DFT results

According to r2SCAN, V₅S₈ (#12) (+0.5% (100) biaxial strain) has a lattice constant a of 11.29 Å, a lattice constant b of 6.962 Å, a lattice constant c of 8.044 Å, a density of 3.702 g/cm³, a mean distance to the nearest neighbour of 2.369 Å and a shortest distance from S to its first shell of neighbours of 2.290 Å. In the lab, V5S8 (C2/m) shows b = 6.65 Å (powder X-ray diffraction, on the paper's own axes). In the lab, unstrained V5S8 (C2/m) shows a density of 3.9 g/cm³ (single crystal, F2/m setting, measured density).
At the r2SCAN level, TaFeGa₅ (#123) (-0.75% (001) biaxial strain) shows a lattice constant a of 4.008 Å, a lattice constant c of 6.555 Å, a density of 9.234 g/cm³, a mean distance to the nearest neighbour of 2.510 Å, a shortest distance from Ta to its first shell of neighbours of 2.816 Å and a longest distance from Ta to its first shell of neighbours of 2.834 Å.
According to r2SCAN, Sc₄AuAg₂Cd (#166) (+3% strain applied along the [0001] axis) has a lattice constant a of 4.820 Å, a lattice constant c of 24.48 Å, a density of 7.129 g/cm³, a mean distance to the nearest neighbour of 2.911 Å, a shortest distance from Cd to its first shell of neighbours of 3.011 Å and a longest distance from Cd to its first shell of neighbours of 3.343 Å.
At the r2SCAN level, Y₂CoPdC (#123) (+1% (001) biaxial strain) shows a lattice constant a of 5.017 Å, a lattice constant c of 3.562 Å, a density of 6.578 g/cm³, a mean distance to the nearest neighbour of 2.331 Å, a shortest distance from Co to its first shell of neighbours of 1.781 Å and a longest distance from Co to its first shell of neighbours of 1.781 Å.
According to r2SCAN, Si7GeSn6 (Imm2) (at 2 GPa) has a lattice constant a of 4.142 Å, a lattice constant b of 4.166 Å, a lattice constant c of 41.32 Å, a density of 4.573 g/cm³, a mean distance to the nearest neighbour of 2.513 Å and a shortest distance from Ge to its first shell of neighbours of 2.591 Å.
According to r2SCAN, HfZrTiNi₄As₃P (#6) has a lattice constant a of 6.267 Å, a lattice constant b of 3.708 Å, a lattice constant c of 7.132 Å, a density of 8.098 g/cm³, a mean distance to the nearest neighbour of 2.420 Å and a β of the conventional cell of 91.16 °.
According to r2SCAN, AgCu8In3 (R3m) has a lattice constant a of 4.939 Å, a lattice constant c of 24.57 Å, a density of 9.222 g/cm³ and a mean distance to the nearest neighbour of 2.601 Å.
According to r2SCAN, Ga₄AlP₂As₃ (#44) has a lattice constant a of 3.950 Å, a lattice constant b of 3.951 Å, a lattice constant c of 27.86 Å, a density of 4.525 g/cm³, a mean distance to the nearest neighbour of 2.411 Å and a shortest distance from Ga to its first shell of neighbours of 2.382 Å.
According to r2SCAN, La₆CoSn₂ (#189) (-0.75% (0001) biaxial strain) has a lattice constant a of 8.400 Å, a lattice constant c of 4.512 Å, a density of 6.804 g/cm³, a mean distance to the nearest neighbour of 3.171 Å, a shortest distance from Co to its first shell of neighbours of 2.917 Å and a longest distance from Co to its first shell of neighbours of 2.917 Å.
According to HSE06, CuZnS₂O₈ (#12) (+0.75% (001) biaxial strain) has a lattice constant a of 7.919 Å, a lattice constant b of 5.283 Å, a lattice constant c of 6.601 Å, a density of 3.864 g/cm³, a mean distance to the nearest neighbour of 1.549 Å and a shortest distance from O to its first shell of neighbours of 1.455 Å.
According to PBEsol, MnTe (#194) (-1% (0001) biaxial strain) has a lattice constant a of 3.950 Å, a density of 7.132 g/cm³, a mean distance to the nearest neighbour of 2.770 Å, a shortest distance from Te to its first shell of neighbours of 2.770 Å, a longest distance from Te to its first shell of neighbours of 2.770 Å and a strain normal to the (0001) plane of 0.860 %. Experiment gives unstrained MnTe (NiAs type, P63/mmc) a = 4.14, c = 6.7 Å. Experiment gives unstrained MnTe (hexagonal, P63/mmc) a density of 6 g/cm³ (298 K).
According to HSE06, CsRbCd2SbAs (Imm2) has a lattice constant a of 6.777 Å, a lattice constant b of 6.798 Å, a lattice constant c of 17.68 Å, a density of 5.218 g/cm³ and a mean distance to the nearest neighbour of 3.126 Å.